C20H8S2 (P21/c): theory against experiment

Volume: calculated: PET-OMAD-S+D3(BJ) (machine-learned potential) 10 Å³/atom; r²SCAN+D3(BJ) 10.49 Å³/atom; rVV10 10.49 Å³/atom; HSE06+D3 10.92 Å³/atom; r²SCAN+rVV10 10.42 Å³/atom; SevenNet-0+D3(BJ) (machine-learned potential) 10.09 Å³/atom; HSE06+D3(BJ) 10.51 Å³/atom; r²SCAN+D3(BJ)-ATM 10.63 Å³/atom | lab: 10.75 Å³/atom (173 K, diffraction)